DFT results

When NbGaGe (No. 43) is calculated with r2SCAN+rVV10, the density is 8.07 g/cm³, the energy above competing phases is 29 meV/atom, the cohesive energy is 4.99 eV/atom and the states at Fermi level is 0.30 per eV per atom. We ran DFT-r2SCAN on a ZrAsTe(010) slab (No. 71) and found that its surface energy is 0.38 J/m². We ran DFT-r2SCAN on ErFe5Al7 (No. 44) and found that its bulk modulus is 123 GPa. We ran DFT-r2SCAN on Sr4Sn11MoO16 (No. 1) and found that its volume is 18.2 Å³ per atom. We ran DFT-r2SCAN on LiRh31 (No. 221) and found that its volume is 13.7 Å³ per atom. When a neutral Si vacancy in α-SrSiO3 (C2/c) is calculated with r2SCAN+rVV10, the change of the net moment by a vacancy is 2 μB. We ran PBEsol ΔSCF, scaled to measurement on BaSrSiS4 (No. 14) and found that its estimated energy of Ce³⁺'s lowest 4f-5d absorption is 3.38 eV. When CaZn4O5 (No. 36) is calculated with DFT-HSE06, the calculated least direct gap is 3.01 eV. When the (001) surface of Ba2MgSi2O7 (P-421m) is calculated with r2SCAN+rVV10 (remark: about 3.3 eV more on a face of like energy), the semilocal electron affinity is -1.81 eV and the semilocal ionisation energy is 3.35 eV. When AgCuZnSnTe4 (No. 82) is calculated with r2SCAN+rVV10, the energy of formation is -0.24 eV per atom. When the (131) surface of SmGaSb2 (C2221) is calculated with DFT-r2SCAN (remark: on the Ga side of (131), C nearest to Ga, O to Sm, at a higher saddle than the lowest, with the bond at 1.22 Å), the transition-state energy for splitting CO2 in r2SCAN is 0.14 eV. When a neutral Zn monovacancy in ZnBeTe2 (No. 115) is calculated with r2SCAN+rVV10, the change of the net moment by a vacancy is 0.00 μB. When interstitial N in Ruddlesden-Popper Ba2ZrO4 (I4/mmm) is calculated with DFT-r2SCAN, the binding energy of one added N atom is -3.05 eV, the volume that one added N atom takes up is 8.7 Å³ and the change of the cell's net moment with one N atom added is 1 μB. We ran DFT-r2SCAN on a Sr2CdAs2(011) slab (No. 36) and found that its surface energy is 0.72 J/m². We ran DFT-PBEsol on the (100) surface of ThGe (Fm-3m) and found that its work function is 3.96 eV. We ran DFT-HSE06 on Nd2Zr2O7 (No. 227) (remark: 4f levels left out) and found that its calculated band gap is 5.13 eV. We ran DFT-r2SCAN on an ordered HgTe0.75Se0.25(001) slab (No. 121) (remark: on the second side of (001), C next to Hg, H to Se) and found that its energy of CH4's fragments side by side in r2SCAN is 1.28 eV. We ran DFT-r2SCAN on alpha-AgAlO2 and found that its density is 6.30 g/cm³, its energy above competing phases is -59 meV/atom and its cohesive energy is 5.21 eV/atom. We ran DFT-r2SCAN on Pd7Au5 (No. 12) and found that its density is 14.95 g/cm³, its energy above competing phases is 36 meV/atom, its cohesive energy is 3.87 eV/atom and its states at Fermi level is 1.00 per eV per atom. When Zn2AlO2N (No. 36) is calculated with DFT-HSE06, the calculated least direct gap is 3.04 eV, the density is 4.99 g/cm³ and the energy above competing phases is 53 meV/atom. When RuNbO4 (No. 65) is calculated with DFT-r2SCAN, the mean surface energy of the equilibrium shape is 1.11 J/m², the flatness of the equilibrium shape is 1.374, the elongation of the equilibrium shape is 1, the sphericity of the equilibrium shape is 0.91 and the formation energy of a 5 nm particle is -1.932 eV per atom. We ran DFT-r2SCAN on TiO2 (No. 154) and found that its shear modulus is 11 GPa and its Young's modulus is 21 GPa. As measured, TiO2 (P42/mnm) has a Young's modulus of 284.2 GPa (density 4250 kg/m3, read from graph). As measured, TiO2 (rutile, P42/mnm) has a shear modulus of 111 GPa. We ran DFT-r2SCAN on Mg4GeN4 (No. 2) and found that its volume is 11.5 Å³ per atom. When K2TeBr2Cl4 (No. 87) is calculated with r2SCAN+rVV10, the calculated band gap is 2.50 eV.